First-principles data

Pb₂CuInO₃S [P4/nmm] / MACE-MPA-0 (machine-learned potential) (remark: doubtful: it relaxed to a cell whose proportions differ from the given one's by over 8%) / formation energy -1.00 eV per atom
HfTi₂Pt₄Sb₄ [Aem2] / OFR2 (remark: doubtful: it includes the strain energy of another functional's geometry) / formation energy -0.84 eV per atom
Zr₂Ir₂InAl [P-6m2] / DFT-r2SCAN / formation energy -0.72 eV per atom
C₇H₈O₂Te [P-1] / OFR2 (remark: doubtful: it includes the strain energy of another functional's geometry) / formation energy -0.14 eV per atom
CoAu₂In [Pmmm] / SevenNet-0 (machine-learned potential) / formation energy 0.11 eV per atom
Sr₃SnH₂ [Cmcm] / DFT-r2SCAN / formation energy -0.71 eV per atom
trigonal BaSi2 [P-3m1] / PET-OMAD-S (machine-learned potential) / formation energy -0.41 eV per atom [expt.: BaSi2 (Pnma): formation enthalpy -140 kJ/mol (powder, Knudsen effusion vapour pressures)]
W6NiGa [Pm-3] / DFT-PBEsol / formation energy 0.08 eV per atom
MoSn₂ [P6₂22] / TM (remark: doubtful: it includes the strain energy of another functional's geometry) / formation energy -0.17 eV per atom
InSbSTe2 [Imm2] / DFT-PBEsol / formation energy -0.12 eV per atom
LaAu [P6₃/mmc] / r2SCAN+rVV10 / formation energy -0.73 eV per atom
SrLa₂Cu₃Ag₃ [P-62m] / LAK (remark: doubtful: it includes the strain energy of another functional's geometry) / formation energy -0.13 eV per atom